Computed values

Q: What does PBEsol give for monoclinic BiCuO2 (P21/m, #11) (remark: doubtful)?
A: The static k value is 25.7.

Q: What does PBEsol give for MgCd2Se3 (P3m1) (remark: doubtful)?
A: The static k value is 9.7.

Task: estimate the PBEsol result for tetragonal ZrGe4SiN8 (I-4, #82).
Answer: static k value 16.9

Task: estimate the PBEsol result for CuCNS (P63mc) (-2.4% uniaxial strain along [1-100]).
Answer: static k value 5.7

Task: estimate the PBEsol result for CsMg4SbAs2 (P4/mmm) (remark: doubtful).
Answer: static k value 14.6

Task: estimate the PBEsol result for HfOS (P213).
Answer: static k value 16.1

Task: estimate the PBEsol result for trigonal SnAlO3 (P-31m, #162).
Answer: static k value 10.5

Q: What does PBEsol give for monoclinic HgNa2SiS3Se (Cm, #8)?
A: The static k value is 11.2.

Task: estimate the PBEsol result for Rb2PbHfSe4 (P2/m) (remark: doubtful).
Answer: static k value 30.2

Q: What does PBEsol give for rhombohedral HfGa2BaO6 (R-3, #148)?
A: The static k value is 18.1.

Task: estimate the PBEsol result for KCuF6 (R-3) (remark: doubtful).
Answer: static k value 7.6

Q: What does r²SCAN give for monoclinic lanthanum oxyorthosilicate (C2/c, #15) (biaxially strained by -1.5% in the (001) plane)?
A: The static k value is 14.1.

Q: What does PBEsol give for orthorhombic Al2GaPAs2 (Imm2, #44) ((100)-plane biaxial strain: -3%, cell clamped out of plane)?
A: The static k value is 11.6.

Q: What does r²SCAN give for monoclinic PbCdMg3SeTe4 (Cm, #8)?
A: The static k value is 9.0.

Task: estimate the r²SCAN+D3(BJ) result for YS2 (C2/m).
Answer: static k value 11.0

Q: What does r²SCAN give for triclinic InPS2Se2 (P1, #1)?
A: The static k value is 9.0.

Task: estimate the PBEsol result for trigonal Al3Ga2InN6 (P3m1, #156) (remark: doubtful).
Answer: static k value 10.1

Task: estimate the PBEsol result for monoclinic H8NC3Cl (P21/c, #14) ([010] axis strained uniaxially by +1.2%).
Answer: static k value 4.1

Task: estimate the PBEsol result for trigonal SrSbAsO6 (P-31c, #163).
Answer: static k value 9.8

Q: What does PBEsol give for monoclinic AlRbP (C2/m, #12) (remark: doubtful)?
A: The static k value is 12.4.

Task: estimate the PBEsol result for cubic OsCaSrH6 (F-43m, #216).
Answer: static k value 11.3

Q: What does PBEsol give for monoclinic ordered Ga0.5Al0.5P0.25Sb0.75 (C2, #5) (remark: doubtful)?
A: The static k value is 15.4.

Q: What does PBEsol give for CdSbS2Cl (C2/m)?
A: The static k value is 37.0.

Task: estimate the PBEsol result for NaTaO3 (Fd-3m).
Answer: static k value 89.3
In experiments on NaTaO3 (Pnma), the static permittivity is 113.8 (polycrystal, microwave measurement at 3.52 GHz).

Task: estimate the PBEsol result for rhombohedral NaSr2O2I (R-3m, #166).
Answer: static k value 12.1

Task: estimate the r²SCAN+D3(BJ) result for monoclinic Ta3Bi4LiO14 (C2/c, #15).
Answer: static k value 66.6
Measurements on it find a static permittivity of 65.1 (polycrystal, 97.6% dense, microwave TE01δ dielectric resonator).

Task: estimate the PBEsol result for GaAl4P4As (I-4).
Answer: static k value 11.2

Task: estimate the PBEsol result for alpha-yttrium disilicate ([001] axis strained uniaxially by -1%).
Answer: static k value 13.5

Task: estimate the PBEsol result for hexagonal BeNaAs (P63/mmc, #194) (biaxially strained by -1% in the (10-10) plane).
Answer: static k value 12.1

Q: What does r²SCAN give for trigonal Zn2MgO3 (P3m1, #156) ([11-20] axis strained uniaxially by +1.2%)?
A: The static k value is 7.8.

Q: What does PBEsol give for rhombohedral MgGaInO4 (R3m, #160)?
A: The static k value is 9.9.

Q: What does r²SCAN give for high quartz (silica)?
A: The static k value is 4.3.
Measurements on SiO2 (amorphous, quartz glass) find a static permittivity of 3.8.